Calculated properties

## intermetallic VPdAu (#59)
r²SCAN results
atomic volume: 15.5 A^3/atom

## copper molybdenum oxide CuMoO3 (#11)
r²SCAN results
atomic volume: 13.3 A^3/atom

## MoTe (P63/m), no spin
r2SCAN+rVV10 results
atomic volume: 27.2 A^3/atom

## iridium tungsten selenide IrWSe5 (#4)
r2SCAN+rVV10 results
atomic volume: 21.2 A^3/atom

## intermetallic MgGaBi (#156)
r2SCAN+rVV10 results
atomic volume: 25.1 A^3/atom

## Nb2PdSn2 (Pbcm)
r²SCAN results
atomic volume: 19.6 A^3/atom

## manganese copper zinc phosphide MnCuZnP2 (#1)
r2SCAN+rVV10 results
atomic volume: 14.3 A^3/atom

## HgAgCaNaAs2 (#11)
GGA-PBEsol results
atomic volume: 21.6 A^3/atom

## IrSbP (#61)
r²SCAN results
atomic volume: 18.5 A^3/atom

## yttrium manganese oxide YMn3O5 (#194)
r2SCANh results
atomic volume: 12.8 A^3/atom

## CuGaGeP3 (P2)
r2SCAN+rVV10 results
atomic volume: 18.9 A^3/atom

## Cu2FeF6 (C2/c)
r2SCAN+U results
atomic volume: 11.6 A^3/atom

## aluminum monoxycarbide (#166)
r²SCAN results
atomic volume: 9.9 A^3/atom

## Ca2Si (P-62m)
r²SCAN results
atomic volume: 27.8 A^3/atom

## tin selenide SnSe5 (#12)
r2SCAN+rVV10 results
atomic volume: 25.3 A^3/atom

## RuLaSiO5 (#15)
HSE06 results
atomic volume: 12.3 A^3/atom

## BiAgMgAcAs (#156)
r2SCAN+rVV10 results
atomic volume: 28.0 A^3/atom

## copper metaborate CuB2O4
r2SCAN+U results
atomic volume: 8.8 A^3/atom
experiment: volume 8.90 Å³/atom (diffraction)

## potassium indium selenide KInSe2 (#166)
r²SCAN results
atomic volume: 27.4 A^3/atom
experiment: KInSe2 (C2/c): volume 31.17 Å³/atom (diffraction)

## yttrium manganese carbide YMn4C4 (#87)
r²SCAN results
atomic volume: 10.8 A^3/atom

## gold iridium tungsten selenide Au2IrWSe6 (#4)
r2SCAN+rVV10 results
atomic volume: 23.0 A^3/atom

## gallium tin selenide GaSnSe2 (#156)
rev-vdW-DF2 results
atomic volume: 28.3 A^3/atom

## Sr5GeP2 (#14)
r²SCAN results
atomic volume: 33.1 A^3/atom

## hafnium carbide Hf5C2 (#8)
r²SCAN results
atomic volume: 17.1 A^3/atom